Formula, Space group, System, Method, Remark, Result, experimental value
LiAgGa2S4, I-4, -, AM05, -, calculated VBM–CBM gap 2.04 eV, -
Sr2AuO2Br, R-3m, -, r2SCAN+D3(BJ), -, volume 22.8 Å^3/atom, -
Ca2MgNSb, P4/mmm, -, SevenNet-0 (machine-learned potential), -, arithmetic mean of the Voigt and Reuss shear moduli 35.22 GPa; Hill-averaged Young's modulus 90.36 GPa; elastic constant C11 107.1 GPa; elastic constant C12 36.00 GPa; elastic constant C13 52.51 GPa; elastic constant C33 138.5 GPa, -
2H-SiC, P63mc, +1.6% strain applied along the [1-100] axis, r2SCAN, doubtful: two programs disagree under PBEsol, lattice thermal conductivity parallel to c (300 K) 375.7 W/(m K), "unstrained SiC (6H, P63mc): thermal conductivity = 273 W/(m K) (single crystal, along c, 300 K, semi-insulating)"
TaAg3Zn2, P4/mmm, -, PBEsol, -, electrical resistivity at 300 K 10.8 μΩ-cm, -
AgSnSb, F-43m, "[001] axis strained by +2.25%, remaining dimensions unchanged", PBEsol, -, lowest ω_opt(Γ) (< 0 if imaginary) 56.53 1/cm, -
CeFeGe3, I4mm, pressurized to 5 GPa, r2SCAN, -, calculated VBM–CBM gap 0.00 eV, "CeFeGe3 (I4mm) at ambient pressure: band gap = 0 eV (a metal, no gap)"
Hg6SSe4Te, P3m1, -, PET-MAD-S 1.6 (machine-learned potential), -, lowest ω_opt(Γ) (< 0 if imaginary) 15.52 1/cm, -
TaTiSi4, F222, -, HSE06, -, D(E) averaged from about 0.4 eV below to about 0.4 eV above EF 0.217 states/eV per atom; highest Γ-point phonon frequency of the simulation cell 428.7 1/cm; mixing energy relative to TiSi2 and TaSi2 in the Fddd structure -18.73 meV atom⁻¹, -
ZnS, P3m1, -, PBEsol, -, volume 19.2 Å^3/atom, "ZnS (4-layer polytype, P63mc): volume = 19.81 Å³/atom (diffraction)"
Li3AsO4, I-42m, -, AM05, -, lowest ω_opt(Γ) (< 0 if imaginary) 240.7 1/cm, -
Pb4SnTe5, I4/mmm, -, MACE-MPA-0 (machine-learned potential), -, elastic constant C44 12.34 GPa; Hill-averaged Poisson ratio 0.273; aggregate compressional wave velocity VP 2.945 km s⁻¹; S-wave velocity of the polycrystalline material 1.645 km s⁻¹; Debye temperature from elastic constants 166.9 K, -
Mg2ScTaO6, R3, +1.5% equibiaxial strain in (0001), r2SCAN, -, volume 11.2 Å^3/atom, -
Zr6Cr3Ir2Pt, Cmmm, -, SevenNet-0 (machine-learned potential), -, lowest ω_opt(Γ) (< 0 if imaginary) 43.17 1/cm, -
In3Ga2N4As, R3m, +2.25% strain applied along the [0001] axis, PET-OMAD-S (machine-learned potential), -, volume 16.1 Å^3/atom, -
CoAu5, Cmmm, -, HSE06, not the ground state, D(E) averaged from about 0.2 eV below to about 0.2 eV above EF 0.250 states/eV per atom; spin polarization near EF -11.94 %; largest atomic spin magnetic moment 2.096 μ_B, -
Rb2HgF5, P4/mmm, -, HSE06, without LO-TO splitting, highest Γ-point phonon frequency 451 1/cm, -
Lu7InO12, Pm, with the lattice vectors of Sc7InO12, r2SCAN, -, lowest ω_opt(Γ) (< 0 if imaginary) 69.88 1/cm; average high-frequency dielectric constant 4.710; mean long-wavelength refractive index 2.170, -
ordered Ga0.8Al0.2P0.8Sb0.2, Imm2, -2% equibiaxial strain in (001), PBEsol, -, lowest ω_opt(Γ) (< 0 if imaginary) 54.39 1/cm, -
Ta2VMoGa2, P-4m2, with the lattice vectors of Hf2VMoGa2, PET-OMat-S (machine-learned potential), -, lowest ω_opt(Γ) (< 0 if imaginary) 56.70 1/cm, -
Y6C3SeS2, C2/m, -, SevenNet-l3i5 (machine-learned potential), -, volume 19.4 Å^3/atom, -
IrPdCuGa, F-43m, -1% equibiaxial strain in (001), r2SCAN, without LO-TO splitting, highest Γ-point phonon frequency 217 1/cm, -
VFe2, I4/mmm, -, BLYP, doubtful, enthalpy of formation -0.14 eV/atom, -
ordered Cs0.75K0.25H, Pm-3m, -, LDA, -, enthalpy of formation -0.27 eV/atom, -